Simulation summary

DFT-PBE gives beta-quartz SiO2 (pressure: 4 GPa) a change in volume of -2.901 %.

PET-OMAD-S (machine-learned potential) gives ordered Ge1.5Si1.5N4 in P-6 ((0001) biaxial strain, ε = -0.75%) a volume of 11.2 Å³/atom.

PBE+D3(BJ) gives ZnSiN2 in R3m a mean electron mass of 0.22 m_e.

PBE+D3(BJ) predicts that 1T-SnSe2 in P-3m1 (pressure: 8 GPa) has a lattice constant a of 3.744 Å, a lattice constant c of 5.417 Å, a density of 6.986 g/cm³, a mean distance to the nearest neighbour of 2.680 Å, a shortest distance from Se to its first shell of neighbours of 2.680 Å and a longest distance from Se to its first shell of neighbours of 2.680 Å. Experiment gives SnSe2 (P-3m1) at ambient pressure a = 3.811, c = 6.137 Å (powder X-ray diffraction). Experiment gives SnSe2 (trigonal, P-3m1) at ambient pressure a density of 6.01 g/cm³.

GFN1-xTB (tight binding) gives Ga4NP3 in P-4m2 (+4.5% shear strain between [100] and [001]) a lowest optical phonon at the zone centre (negative if imaginary) of 76.70 cm⁻¹.

PBE+U predicts that BaPbTi2O6 in P4/mmm (remark: doubtful) has a hole mass (harmonic mean over directions) of 1.480 m_e.

revPBE predicts that ordered Ta0.5Nb0.5Co2 in P-6m2 (ferromagnetic) has a density of states within about 0.4 eV of the Fermi level of 1.403 states/eV per atom, a spin polarisation near the Fermi level of -7.00 % and a largest spin moment on one atom of 0.550 μB.

optB88-vdW predicts that monoclinic HfO2 (-3% [001] uniaxial strain) has a mean electron mass of 1.35 m_e.